1. ordered CaZr0.5Hf0.5O3 (R3m): WC (remark: doubtful: it includes the strain energy of another functional's geometry) energy per atom referenced to the P4/mmm structure -48.26 meV per atom
2. B2 AlNi (Pm-3m): r2SCAN DOS within ~0.2 eV of EF 0.400 states/eV per atom, average Fermi velocity 7.455 10⁵ m/s, VRH shear modulus G 83.25 GPa, E_Hill 215.9 GPa, elastic stiffness coefficient c11 229.6 GPa, elastic stiffness coefficient c12 150.7 GPa; vs measured: shear modulus = 71.5 GPa (B2, 298 K), Young's modulus = 188 GPa, C11 = 199 GPa, C12 = 143 GPa (B2, single crystal, 298 K)
3. C3HfZr2 (I4/mmm): PBE density ρ 8.523 g/cm3, avg. NN distance rNN 2.334 angstrom, lattice parameter a 3.316 angstrom, lattice parameter c 14.07 angstrom, avg. NN distance at the Zr site (6 neighbors) 2.347 angstrom
4. ordered Hf0.25Zr0.25Ti0.5O2 (Cmm2), -1% uniaxial strain along [100]: PBEsol softest optical mode frequency at q = 0 (negative if unstable) -32.47 cm^-1
5. ordered Cd0.5Hg0.5Se (P-4m2), -1% biaxial strain in the (001) plane: PBE computed electronic band gap 0.0 eV
6. HfO6Si2 (C222): HSE06 computed electronic band gap 6.6 eV
7. NbWO5 (Amm2): CHGNet 0.3.0 (machine-learned potential) softest optical mode frequency at q = 0 (negative if unstable) -73.57 cm^-1
8. aluminum nitride (AlN): PBEsol (remark: without LO-TO splitting) highest-frequency Γ mode without LO–TO splitting 718 cm^-1; vs measured: AlN (F-43m): highest zone-centre phonon = 646 cm⁻¹ (film, infrared spectroscopic ellipsometry)
9. ordered AlP0.8As0.2 (I-4): r2SCAN (remark: without LO-TO splitting) highest-frequency Γ mode without LO–TO splitting 435 cm^-1
10. tungsten disulphide (WS2), atomically thin sheet, -1% biaxial strain in its plane: PBEsol (remark: without LO-TO splitting) highest-frequency Γ mode without LO–TO splitting 446 cm^-1
11. BaFe2O8V2 (P1): PBE+U ΔEf -2.4 eV/atom
12. fluorite-type lutetium dihydride (Fm-3m): optB88-vdW atomic volume 10 Å^3/atom; vs measured: volume = 10.62 Å³/atom (diffraction)
13. AgSbBr4 (P3m1): LDA softest optical mode frequency at q = 0 (negative if unstable) 28.39 cm^-1
14. SSnTe (P21/m), +1% biaxial strain in the (010) plane: r2SCAN+D3(BJ)-ATM DOS within ~0.2 eV of EF 0.205 states/eV per atom
15. titania(B), +0.75% uniaxial strain along [010]: PET-MAD-S 1.6 (machine-learned potential) E(ε) − E(0) 0.477 meV per atom, uniaxial normal stress (compression negative) 1.702 GPa
16. N8Pb3Si3 (Pm): PBE (remark: doubtful: it includes the strain energy of another functional's geometry) ΔEf 0.2 eV/atom